{"compound": "Lu4Co2Sn5", "space_group": "C2/m, No. 12", "method": "HSEsol", "calculated bandgap [eV]": 0.00}
{"compound": "MgScHfFe (110) surface", "space_group": "P4mm, No. 99", "system": "film thickness 4.3 Å", "method": "r2SCAN", "specific surface energy [J/m²]": 1.40}
{"compound": "Ca4IrO6", "space_group": "R-3c, No. 167", "measured": "ordered moment = 0.42 μB (for Ir, 4 K, neutron powder diffraction)", "method": "sX-LDA", "calculated maximum gap around the Fermi energy [eV]": 2.244, "calculated E_gap (HOMO-LUMO) [eV]": 1.094, "max. atomic spin moment ms [Bohr magnetons]": 0.788}
{"compound": "TiTaNb (100) surface", "space_group": "I4mm, No. 107", "system": "film thickness 8.2 Å", "method": "r2SCAN", "workfunction [eV]": 3.52}
{"compound": "Y2O2BrI", "space_group": "P4mm, No. 99", "system": "Se-for-Br substitution (Se_Br), substituted fraction x = 1/4", "method": "SevenNet-l3i5 (machine-learned potential)", "remark": "doubtful: it includes the strain energy of another functional's geometry", "ΔE_sub [eV]": 2.03}
{"compound": "LaRu2SiAs (100) surface", "space_group": "I4mm, No. 107", "system": "film thickness 10.5 Å", "method": "SG4", "workfunction [eV]": 3.96}
{"compound": "BeAg2SiTe2Se2", "space_group": "C2", "method": "WC", "remark": "doubtful", "direction-averaged hole mass mh (harmonic mean) [m_e]": 0.723}
{"compound": "CaAg2In5", "space_group": "Immm, No. 71", "system": "Zn-for-Ag substitution (Zn_Ag), substituted fraction x = 1/6", "method": "N12", "N(E) within ~0.4 eV of EF [states/eV per atom]": 0.336}
{"compound": "FePt3Ni4 (010) surface", "space_group": "Immm, No. 71", "system": "film thickness 5.6 Å", "method": "r²SCAN+rVV10", "magnetic moment per atom [μB per atom]": 1.00}
{"compound": "TiRuSi", "space_group": "Pnma, No. 62", "measured": "TiRuSi (Ima2): volume = 14.16 Å³/atom (diffraction)", "method": "r2SCAN", "volume [A^3/atom]": 14.4}
{"compound": "LaRhSn2", "space_group": "R-3m, No. 166", "method": "r2SCAN", "lattice parameter a [Å]": 4.496, "unit-cell edge length c [Å]": 16.85}
{"compound": "InSiTe3", "space_group": "P-31m, No. 162", "system": "Sn-for-In substitution (Sn_In), substituted fraction x = 1/6", "method": "rev-vdW-DF2", "ΔE_sub [eV]": 0.27}
{"compound": "sanmartinite (zinc tungsten oxide)", "system": "Sn-for-Zn substitution (Sn_Zn), substituted fraction x = 1/4", "method": "PBEsol", "ΔE_sub [eV]": 1.33}
{"compound": "CrPt5", "space_group": "Cmmm, No. 65", "method": "HSE06", "N(E) within ~0.2 eV of EF [states/eV per atom]": 0.598, "spin polarization near the Fermi level [%]": 34.30, "max. atomic spin moment ms [Bohr magnetons]": 3.365}
{"compound": "In2SeS", "space_group": "Pmn21", "system": "sheet, 1 layer", "method": "HSE06+D3", "calculated bandgap [eV]": 2.51}
{"compound": "Sc2PdAg", "space_group": "P4/mmm, No. 123", "method": "PET-MAD-S 1.6 (machine-learned potential)", "B0 [GPa]": 88}